First-principles data

Task: estimate the hybrid DFT (HSE06) result for rhombohedral AlErH6 (space group R-3m, #166) (remark: doubtful).
Answer: calculated band gap 2.91 eV

Q: What does evGW0@r2SCAN give for orthorhombic NbBi3O7 (space group C2221, #20)?
A: The calculated band gap is 3.03 eV.

Q: What does DFT (PBEsol) give for Bi2LaInO6 (space group R3)?
A: The calculated band gap is 2.89 eV.

Task: estimate the DFT (r2SCAN) result for Ga3Se3S (space group R-3m).
Answer: calculated band gap 0.00 eV

Task: estimate the B1WC result for tetragonal GaCdZnLiSe4 (space group I-4, #82) (+1.5% (110) biaxial strain).
Answer: calculated band gap 2.28 eV

Task: estimate the BEEF-vdW result for Ga4Sb3PS4 (space group Cm).
Answer: calculated band gap 0.67 eV

Q: What does GFN1-xTB (tight binding) give for trigonal PtSnTi2S8 (space group P3m1, #156) (-2.4% (0001) biaxial strain) (remark: doubtful: it relaxed to a cell whose proportions differ from the given one's by over 8%)?
A: The calculated band gap is 0.00 eV.

Task: estimate the DFT (PBEsol) result for orthorhombic ordered ScSe0.2S0.8 (space group Immm, #71).
Answer: calculated band gap 0.00 eV

Q: What does RS-DDH give for IrPTe (space group P21/c)?
A: The calculated band gap is 0.93 eV.

Task: estimate the PBEsol+DMFT result for orthorhombic Pb3FeMn2 (space group Cmmm, #65) (in the Mn2FeSn3 lattice).
Answer: calculated band gap 0.00 eV

Task: estimate the rev-vdW-DF2 result for GeBi2Te4 (space group R-3m) (R-3m order with 20% unlike pairs).
Answer: calculated band gap 0.00 eV
In the lab, GeBi2Te4 (alloy, R-3m) shows a band gap of 0.18 eV (10 K, photon-energy-dependent ARPES).

Task: estimate the DFT (PBEsol) result for rhombohedral Y4N3 (space group R-3m, #166).
Answer: calculated band gap 0.00 eV